Calculated properties

With r²SCAN+rVV10, we obtain for SrSnO2 (Pmmn) a formation energy per atom of -2.2 eV/atom.
Calculations on In2TiF6 (P-3m1) with r2SCAN yield a formation energy per atom of -2.9 eV/atom.
With r2SCAN, we obtain for monoclinic IrWO6 (P2_1/c) a formation energy per atom of -1.4 eV/atom.
With r2SCAN, we obtain for rhombohedral Ag3Zn2SbO6 (R-3c) a formation energy per atom of -1.1 eV/atom.
With r2SCAN, we obtain for tetragonal Pr2Pd4P3 (I-4m2) a formation energy per atom of -1.1 eV/atom.
Calculations on InGa2Te3 (C2/m) with r²SCANh yield a formation energy per atom of -0.5 eV/atom.
Calculations on rhombohedral InSb2Te4 (R-3m) with optB86b-vdW yield a formation energy per atom of -0.2 eV/atom.
With r2SCAN, we obtain for cubic ScHfTi6N8 (Fm-3m) a formation energy per atom of -1.9 eV/atom.
With r²SCAN+U, we obtain for orthorhombic NaV3O7 (Pmmn) a formation energy per atom of -2.4 eV/atom.
With r²SCANh, we obtain for rhombohedral BaZn(CO3)2 (R-3) a formation energy per atom of -2.0 eV/atom.
Calculations on orthorhombic Sc12Co5Al (Immm) with PBEsol yield a formation energy per atom of -0.3 eV/atom.
Calculations on rhombohedral ZnH3CPO4 (R-3) with r2SCAN yield a formation energy per atom of -1.3 eV/atom.
With r2SCAN, we obtain for huntite-type NdGa3(BO3)4 a formation energy per atom of -2.6 eV/atom.
Calculations on Sc2HCl2 (P-3m1) with r2SCAN yield a formation energy per atom of -1.4 eV/atom.
Calculations on cubic CaSn3 (Pm-3m) with r2SCAN yield a formation energy per atom of -0.4 eV/atom. In the lab, it shows a formation enthalpy of -180 kJ/mol.
Calculations on double perovskite Ca3WO6 with r²SCAN+rVV10 yield a formation energy per atom of -3.1 eV/atom. In the lab, it shows a formation enthalpy of -2930 kJ/mol (298 K, thermochemical tables).
With r²SCANh, we obtain for orthorhombic Ba3GeO4 (Pmn2_1) a formation energy per atom of -2.5 eV/atom.
Calculations on Sc5As4Te (Immm) with r2SCAN yield a formation energy per atom of -1.6 eV/atom.
With r2SCAN, we obtain for monoclinic Y4CoCu3 (Pm) a formation energy per atom of -0.2 eV/atom.
Calculations on orthorhombic ordered ZnTe0.75S0.25 (Pmn2_1) with r2SCAN yield a formation energy per atom of -0.6 eV/atom.
Calculations on tetragonal Cd2SnSe4 (I-4) with r²SCAN+rVV10 yield a formation energy per atom of -0.6 eV/atom.
Calculations on tetragonal Cu2ZnO4 (I4_1/a) with r²SCAN+U yield a formation energy per atom of -0.8 eV/atom.
Calculations on hexagonal Nb5Si3B (P6_3/mcm) with r2SCAN yield a formation energy per atom of -0.8 eV/atom.
With r2SCAN, we obtain for orthorhombic NbMo5 (Cmmm) a formation energy per atom of -0.1 eV/atom.